According to DFT-r2SCAN, cubic Rh4MgY (F-43m, No. 216) has a volume of 16.8 Å³ per atom. As measured, Mo5Si3 (I4/mcm) has a volume of 14.17 Å³/atom (diffraction). At the DFT-r2SCAN level, Mo5Si3 (P63/mcm) shows a volume of 14.4 Å³ per atom. Experiment gives Ni3Nb (Pmmn) a volume of 12.44 Å³/atom (diffraction). According to DFT-r2SCAN, delta-Ni3Nb has a volume of 12.0 Å³ per atom. At the DFT-HSE06 level, hexagonal ZnMgO2 (P-6m2, No. 187) shows a volume of 11.2 Å³ per atom. At the r2SCAN+D4 level, monoclinic LaAgI4O12 (Cc, No. 9) shows a volume of 16.1 Å³ per atom. According to DFT-PBEsol, BaSb4Te3 (P4/mmm) has a volume of 32.9 Å³ per atom. At the DFT-r2SCAN level, trigonal NbTiCCl2 (P3m1, No. 156) shows a volume of 16.7 Å³ per atom. At the DFT-PBEsol level, cubic Rh2Ac (Fd-3m, No. 227) shows a volume of 19.2 Å³ per atom. At the rev-vdW-DF2 level, rhombohedral PaLiN2 (R-3m, No. 166) shows a volume of 12.1 Å³ per atom. At the r2SCAN+rVV10 level, orthorhombic Zn2SbBF4 (P2_12_12_1, No. 19) shows a volume of 17.7 Å³ per atom. At the r2SCAN+rVV10 level, rhombohedral Bi3Sn4 (R-3m, No. 166) (no spin) shows a volume of 30.7 Å³ per atom. Experimentally, Pd4Nb5P4 (I4/m) has a volume of 14.86 Å³/atom (295 K, diffraction). At the r2SCAN+rVV10 level, tetragonal Pd4Nb5P4 (I4/m, No. 87) shows a volume of 14.9 Å³ per atom. According to r2SCAN+rVV10, monoclinic RbI2Br (Cm, No. 8) has a volume of 42.9 Å³ per atom. At the r2SCAN+rVV10 level, hexagonal Hg3Sr (P6_3/mmc, No. 194) shows a volume of 26.4 Å³ per atom. According to r2SCAN+rVV10, triclinic SbSO4Cl (P-1, No. 2) has a volume of 15.9 Å³ per atom. At the r2SCAN+rVV10 level, hexagonal CuLaP (P-6m2, No. 187) shows a volume of 19.9 Å³ per atom.